Compound	Space group	Case	observed	Theory	Atomic volume [Å3/atom]
fcc nickel	-	-	volume = 10.94 Å³/atom (293 K, diffraction)	MACE-MPA-0 (machine-learned potential)	10.9
K2AlRhSeS3	Cm	2 + 2 superlattice	-	HSE06	21.0
Fe6SiGe	P-4m2	2 + 2 superlattice	-	PBEsol	11.3
RbCuC2	P42/mmc	-	volume = 25.13 Å³/atom (diffraction)	HSE06	26.0
cubic Cu4InSb	F-43m	-	-	PBEsol	15.0
CuInSeS	Pmm2	3 + 3 superlattice	-	r²SCAN	22.8
trigonal TiNbNi2Cu2	P-3m1	-	-	MACE-MPA-0 (machine-learned potential)	13.3
rhombohedral Ta3W3Au2	R-3	2 + 2 superlattice	-	PET-OMAD-S (machine-learned potential)	16.6
orthorhombic SrIr2B2	Fddd	-	volume = 15.19 Å³/atom (diffraction)	SevenNet-l3i5 (machine-learned potential)	15.6
full-Heusler MnCo2Sn	-	-	volume = 13.57 Å³/atom (diffraction)	r²SCAN	13.2
rhombohedral MgSc2O	R-3m	-	-	r²SCAN	17.2
tetragonal Pt2InGaSi2	P-4m2	1 + 1 superlattice	-	PBEsol	17.6